{"compound": "orthorhombic C₄Ho₄Ni₁₃", "space_group": "Cmmm, no. 65", "method": "r2SCAN", "remark": "4f levels left out", "calculated E_gap [eV]": 0.0}
{"compound": "monoclinic BiS₆Sc₃", "space_group": "P2₁/m, no. 11", "method": "HSE06", "calculated E_gap [eV]": 2.4}
{"compound": "orthorhombic Cu₂GeSe₃", "space_group": "Cmc2₁, no. 36", "experimental value": "Cu2GeSe3 (Imm2): band gap 0.78 eV", "method": "r2SCAN", "calculated E_gap [eV]": 0.1}
{"compound": "orthorhombic As₆Eu₅Sn₂", "space_group": "Pbam, no. 55", "method": "HSE06", "calculated E_gap [eV]": 0.0}
{"compound": "PaU4O10", "space_group": "I4/m", "method": "r²SCAN+U", "calculated E_gap [eV]": 0.0}
{"compound": "monoclinic CeNa₂PrS₄", "space_group": "P2/m, no. 10", "method": "HSE06", "remark": "4f levels left out", "calculated E_gap [eV]": 2.8}
{"compound": "monoclinic Ag₄F₈Fe", "space_group": "C2/m, no. 12", "method": "HSE06", "calculated E_gap [eV]": 0.0}
{"compound": "monoclinic Na₄O₈Pt₃Rh", "space_group": "C2/m, no. 12", "method": "HSE06", "calculated E_gap [eV]": 1.2}
{"compound": "orthorhombic Au₆GeMg₅", "space_group": "Cmmm, no. 65", "method": "r2SCAN", "calculated E_gap [eV]": 0.0}
{"compound": "trigonal ORb₆Te₂", "space_group": "P3̄m1, no. 164", "method": "HSE06", "calculated E_gap [eV]": 2.5}
{"compound": "orthorhombic Ag₅SbSe₄", "space_group": "Cmc2₁, no. 36", "method": "HSE06", "calculated E_gap [eV]": 0.9}
{"compound": "Ra2UHfO6", "space_group": "Fm-3m", "method": "r²SCAN+U", "calculated E_gap [eV]": 1.8}
{"compound": "triclinic Al₃FeNa₄O₈", "space_group": "P1, no. 1", "method": "HSE06", "calculated E_gap [eV]": 4.9}
{"compound": "rhombohedral HgI₂Zr", "space_group": "R3m, no. 160", "method": "HSE06", "calculated E_gap [eV]": 0.9}
{"compound": "tetragonal Be₂GeN₄Si", "space_group": "I4̄, no. 82", "method": "HSE06", "calculated E_gap [eV]": 4.7}
{"compound": "tetragonal AgCa₂Ge", "space_group": "P4/mmm, no. 123", "method": "r2SCAN", "calculated E_gap [eV]": 0.0}